Calculated properties

PBEsol run on Y2ZrO5 (Pnma), +1% uniaxial strain along [001] finished: strain energy = 0.586 meV/atom, uniaxial normal stress (compression negative) = 1.533 GPa
RPBE run on HgCd2S2Se (P3m1) (remark: doubtful: so small a gap may close between the k-points) finished: calculated Eg = 0.04 eV
vdW-DF-cx run on TaMoB2 (R-3m) (remark: doubtful: it includes the strain energy of another functional's geometry) finished: formation enthalpy = -0.54 eV/atom
PBE run on GaAsP2, free-standing 2D crystal, +0.75% uniaxial strain along the shortest lattice vector (remark: doubtful) finished: ionization potential = 5.60 eV
LDA run on TiMoS4 (P-6m2) (remark: doubtful: it includes the strain energy of another functional's geometry) finished: formation enthalpy = -1.20 eV/atom
PET-OMat-S (machine-learned potential) run on Pb4GeSn3 (P2), +1% axial strain in the [001] direction finished: strain energy = 0.226 meV/atom, uniaxial normal stress (compression negative) = 0.197 GPa
SevenNet-0 (machine-learned potential) run on InBiOF5 (C2/m) (remark: without LO-TO splitting) finished: maximum zone-center phonon frequency (no LO-TO splitting) = 560 1/cm
PBEsol run on Sn4Cd2Se3Te3 (P2/m), at p = 4 GPa finished: atomic volume = 25.6 Å^3/atom
HSE06@PBE run on AgLiCaS2 (I-4m2) finished: calculated Eg = 1.62 eV
r2SCAN+rVV10 run on Ge2InSbSe5 (R3m) finished: atomic volume = 25.1 Å^3/atom
PBEsol run on TiWN (Cm), -2.25% biaxial strain in the (001) plane, other dimensions held finished: mean density of states in a window of roughly ±0.2 eV centred on EF = 0.347 states/eV per atom, strain energy = 26.99 meV/atom, average in-plane stress (σxx + σyy)/2 (tensile > 0) = -16.83 GPa
MACE-MPA-0 (machine-learned potential) run on alpha-Ga4GeO8, under biaxial strain of +2% in the (010) plane finished: atomic volume = 11.6 Å^3/atom [experiment: unstrained Ga4GeO8 (C2/m): volume = 10.84 Å³/atom (diffraction)]
SevenNet-l3i5 (machine-learned potential) run on PbSb2O6 (R3) finished: formation enthalpy = -1.18 eV/atom
SevenNet-l3i5 (machine-learned potential) run on Mg4AsI5 (P-62m) finished: elastic stiffness constant C44 = 13.83 GPa, ν (Hill average) = 0.371
PBEsol run on Cd2ZnSe3 (P3m1) finished: formation enthalpy = -0.57 eV/atom
PBEsol run on CaHgGeSb2 (P-6m2) finished: atomic volume = 29.8 Å^3/atom
LDA (VWN) run on ZnPbS2 (P4mm) (remark: doubtful) finished: mean density of states in a window of roughly ±0.2 eV centred on EF = 0.163 states/eV per atom
AM05 run on Hf2Si2PI (P4mm), -1% uniaxial strain along [001] (remark: doubtful) finished: mean density of states in a window of roughly ±0.2 eV centred on EF = 0.190 states/eV per atom
r2SCAN run on In3GaN3As (P3m1), +4.5% shear strain between [0001] and [11-20] finished: strain energy = 3.649 meV/atom, shear stress = 1.527 GPa
HSE06 run on Cd4SSe3 (Cm) finished: calculated minimum vertical band gap = 1.736 eV
MACE-MPA-0+D3(BJ) (machine-learned potential) run on Sc2TaNbO8 (I-4) (remark: without LO-TO splitting) finished: maximum zone-center phonon frequency (no LO-TO splitting) = 777 1/cm
MACE-MPA-0 (machine-learned potential) run on CaHfO2 (R3m) finished: atomic volume = 16.8 Å^3/atom
PBE run on HfAu2 (I4/mmm) finished: mean density of states in a window of roughly ±0.2 eV centred on EF = 0.516 states/eV per atom, mean magnitude of the group velocity on the Fermi surface = 3.069 10⁵ m/s
PET-OMat-S (machine-learned potential) run on Li2WO3 (C2/c) (remark: doubtful: it relaxed to a cell whose proportions differ from the given one's by over 8%) finished: compression modulus = 99 GPa